DFT results

trigonal InGaSb$_{2}$ [P3m1, No. 156], at 0.5 GPa | DFT (LDA) (remark: without LO-TO splitting) | maximum zone-center phonon frequency (no LO-TO splitting) 217 cm⁻¹
orthorhombic AuBi$_{4}$ [Ccce, No. 68] | DFT (r2SCAN) | computed band-gap energy 0.00 eV
rhombohedral GaAlAsSb [R3m, No. 160] | DFT-PBE (remark: doubtful: the gap is so narrow that the bands may be inverted) | conduction-band effective mass 0.04 m_e
monoclinic SnSiO$_{4}$ [C2, No. 5], -1.5% biaxial strain in the (100) plane | HSE06@PBE | computed band-gap energy 4.19 eV
hexagonal ScMg$_{2}$Se$_{3}$F [P$\bar{6}$m2, No. 187], +3% biaxial strain in the (0001) plane | WC | computed band-gap energy 1.50 eV
monoclinic YGa$_{2}$AlN$_{4}$ [Pm, No. 6], -0.8% uniaxial strain along [100] | PET-OMat-S (machine-learned potential) | volume per atom 12.9 Å3/atom
rhombohedral Li$_{4}$AgCl$_{5}$ [R$\bar{3}$m, No. 166] | DFT (r2SCAN) | computed lowest direct bandgap 3.916 eV
trigonal RuCoNi [P3m1, No. 156], +3% biaxial strain in the (0001) plane | DFT-PBE | N(E) within ~0.2 eV of E$_{F}$ 1.474 states/eV per atom | Fermi-surface average of v$_{F}$ 2.886 10⁵ m/s | spin polarization P close to the Fermi level -18.49 % | largest on-site spin moment 1.458 Bohr magnetons
tetragonal WSi$_{2}$ [I4/mmm, No. 139], +2.4% uniaxial strain along [110], other dimensions held | PET-OMAD-S (machine-learned potential) (remark: without LO-TO splitting) | maximum zone-center phonon frequency (no LO-TO splitting) 422 cm⁻¹; vs experiment: WSi2 (I4/mmm): highest zone-centre phonon 450 cm⁻¹ (film, Raman scattering)
cubic HfNiGe [F$\bar{4}$3m, No. 216], -2% biaxial strain in the (001) plane | MACE-MPA-0+D3(BJ) (machine-learned potential) | strain energy E$_{s}$ 11.30 meV atom⁻¹ | mean in-plane stress (negative in compression) -5.695 GPa
Cd3ZnTe4 [P-43m] | SevenNet-0 (machine-learned potential) | volume per atom 34.6 Å3/atom
rhombohedral Co$_{4}$GeSi$_{3}$ [R3, No. 146], +1.5% biaxial strain in the (0001) plane, other dimensions held | SevenNet-0 (machine-learned potential) | strain energy E$_{s}$ 6.534 meV atom⁻¹ | mean in-plane stress (negative in compression) 5.981 GPa
monoclinic Cd$_{2}$Sb$_{2}$O$_{7}$ [C2/m, No. 12] | PW91 | hole effective mass (harmonic mean over directions) 2.159 m_e
GaSe, nanosheet, -3% uniaxial strain in its plane, at right angles to a shortest lattice vector | r2SCAN+D3(BJ)-ATM | strain energy E$_{s}$ 6.968 meV atom⁻¹ | σ$_{2D}$ (uniaxial, tensile positive) -2.463 N/m
cubic AlGe$_{2}$TaO$_{6}$ [Fm$\bar{3}$m, No. 225], at 4 GPa | PET-MAD-S 1.6 (machine-learned potential) | volume per atom 11.1 Å3/atom
monoclinic Ta$_{4}$Nb$_{4}$As$_{3}$P$_{5}$ [Pm, No. 6], -0.8% uniaxial strain along [100] | DFT-PBE | a-axis length 6.732 Å | lattice parameter b 3.396 Å | lattice constant c 11.57 Å | volumetric mass density 9.261 g/cm³ | average distance from each atom to its closest neighbor 2.548 Å | minimum distance from Ta to its nearest neighbors 2.512 Å
calcite-type ScBO$_{3}$ [R$\bar{3}$c, No. 167] | vdW-DF-cx | computed band-gap energy 4.34 eV
trigonal ZrNb$_{5}$CN$_{5}$ [P3m1, No. 156] | DFT (r2SCAN) | N(E) within ~0.4 eV of E$_{F}$ 0.261 states/eV per atom
trigonal InGa$_{5}$P$_{3}$As$_{3}$ [P3m1, No. 156] | DFT-PBE | bulk elastic modulus 65 GPa
VSnS4 [P-3m1], -0.5% uniaxial strain along [1-100] | PBE+D3(BJ) | a-axis length 3.464 Å | lattice constant c 11.26 Å | volumetric mass density 4.212 g/cm³ | average distance from each atom to its closest neighbor 2.467 Å | minimum distance from V to its nearest neighbors 2.406 Å | maximum distance from V to its first-shell neighbors 2.412 Å
rhombohedral CsSbF$_{6}$ [R$\bar{3}$, No. 148] | DFT (LDA) (remark: doubtful) | hole effective mass (harmonic mean over directions) 6.885 m_e
tetragonal Pb$_{2}$RuTiO$_{6}$ [I4/m, No. 87] | MACE-MPA-0 (machine-learned potential) | volume per atom 12.7 Å3/atom
CdZn3S2Se2 [P3m1] | r2SCAN+D4 (remark: doubtful) | ε$_{∞}$ (isotropic average) 6.012
orthorhombic PtRuRe2Si2 [Pmn2_1, orthorhombic], under biaxial strain of -0.8% in the (010) plane | DFT-PBEsol | a-axis length 3.910 Å | lattice parameter b 5.916 Å | lattice constant c 7.033 Å | volumetric mass density 14.80 g/cm³ | average distance from each atom to its closest neighbor 2.345 Å | minimum distance from Re to its nearest neighbors 2.402 Å
trigonal Sn$_{3}$Si$_{3}$C$_{4}$Ge$_{2}$ [P3m1, No. 156] | rev-vdW-DF2 | ΔH$_{f}$ 0.43 eV atom⁻¹
wurtzite AlN, -1.5% biaxial strain in the (0001) plane | DFT (LDA) (remark: without LO-TO splitting) | maximum zone-center phonon frequency (no LO-TO splitting) 747 cm⁻¹; vs experiment: AlN (F-43m): highest zone-centre phonon 646 cm⁻¹ (film, infrared spectroscopic ellipsometry)
Ti3Mo3Al4 [Amm2] | DFT-PBEsol | volumetric mass density 5.780 g/cm³ | average distance from each atom to its closest neighbor 2.536 Å | a-axis length 3.344 Å | lattice parameter b 9.621 Å | lattice constant c 9.631 Å | average distance from the Al site to its 9 nearest neighbors 2.616 Å
orthorhombic V$_{2}$Mn$_{3}$Ga$_{6}$ [Pmmn, No. 59] | DFT-PBE | volume per atom 14.7 Å3/atom
monoclinic ScCu$_{2}$InO$_{4}$ [P2/m, No. 10] | DFT-PBE | volume per atom 13.7 Å3/atom
AgBiTeCl2 [Cmcm] | PBEsol+D3(BJ) | computed lowest direct bandgap 1.482 eV
monoclinic CaMnO$_{2}$ [C2/m, No. 12], -0.8% biaxial strain in the (001) plane | rigid-ion Morse (force field) | strain energy E$_{s}$ 1.029 meV atom⁻¹ | mean in-plane stress (negative in compression) -1.701 GPa
monoclinic SnPbGe$_{2}$Si$_{16}$ [Pm, No. 6], +1.5% biaxial strain in the (001) plane | DFT-PBE | volume per atom 22.8 Å3/atom